Formula & Space group & Method & Result & expt. \\
\hline
CdI2-type ferrous iodide & - & RPBE & volume 43 Å³ per atom & - \\
ZnCr$_{2}$Se$_{4}$ & Fd$\bar{3}$m & rev-vdW-DF2 & magnetic moment 0.9 μB per atom & saturation moment per atom = 0.82 μB (spinel, in a saturating field, 5 K, magnetometry) \\
rocksalt uranium monoxide & - & revPBE+D3 & formation energy -2.1 eV per atom & - \\
spherocobaltite (cobalt(II) carbonate) & - & r²SCAN+D4 & formation energy -1.4 eV per atom & formation enthalpy = -713 kJ/mol (298 K) \\